First-principles data

Compound; Space group; Theory; Theoretical smallest direct gap including spin–orbit coupling (SOC) [eV]; experiment
RbBeSnBr5; C2/c; r2SCAN+rVV10; 2.77; -
BiOF; P21/c; r2SCAN meta-GGA; 3.29; BiOF (P4/nmm): band gap = 3.4 eV
Li2ThSb2; P-3m1; r2SCAN+rVV10; 1.03; -
NaY2PaS6; R3; r2SCAN+rVV10; 2.19; -
CuP4S3I; Cmce; r2SCAN+rVV10; 1.65; -
PbSnO4; Cmmm; r2SCAN meta-GGA; 0.27; -
WSb2O6; P-1; r2SCAN meta-GGA; 1.80; WSb2O6 (P-1): band gap = 2.38 eV (nanostructure, UV-vis absorption edge of a suspension)
ScSnTaO6; P42nm; r2SCAN meta-GGA; 3.12; -
Tl2Ca4O6(CO3); Imm2; r2SCAN meta-GGA; 2.75; -
CsKPb2Cl6; R3; r2SCAN+rVV10; 2.01; -
Hg2Tl6Se2S; C2/m; r2SCAN+rVV10; 0.44; -
HfP2O7; P21/c; r2SCAN meta-GGA; 5.81; -
NaTeO2Br; P21/m; r2SCAN meta-GGA; 3.07; -
(H3O)Na3(UO2)2(SeO3)4·H2O; P-1; r2SCAN+rVV10; 2.12; -
Cs6WAs4; P63mc; r2SCAN+rVV10; 0.63; -
KTl2SbF6; P21/c; r2SCAN meta-GGA; 3.31; -
KPb2CuF8; P-1; r2SCAN meta-GGA; 0.50; -
Cs10Po4Se; I4/m; r2SCAN+rVV10; 1.40; -
RaPdPoO6; P312; r2SCAN meta-GGA; 1.80; -
Ba2AgPaS5; Cmc21; r2SCAN+rVV10; 0.90; -
Ba2PtUS6; I4/m; r2SCAN+rVV10; 0.65; -
Ca2AcPaSe6; R3; r2SCAN+rVV10; 1.70; -
NaLiHfO3; C2/c; r2SCAN meta-GGA; 5.18; -
TlSbSiSe4; P21/m; r2SCAN+rVV10; 1.51; -
NaSrBiBr6; P-31c; r2SCAN+rVV10; 2.92; -
UO2(H2PO2)2·H2O; P21/c; r2SCAN+rVV10; 2.57; -
C6H6BIO2; P-1; r2SCAN+rVV10; 3.47; -
RbUO3Br; P21/m; r2SCAN meta-GGA; 1.63; -
AgInHfS4; Imma; r2SCAN meta-GGA; 0.99; -
SrCa2WN4; Pmn21; r2SCAN meta-GGA; 3.11; -
C4H11AuBIN2; P-1; r2SCAN+rVV10; 1.79; -
PtO2N2; R-3m; r2SCAN+rVV10; 2.59; -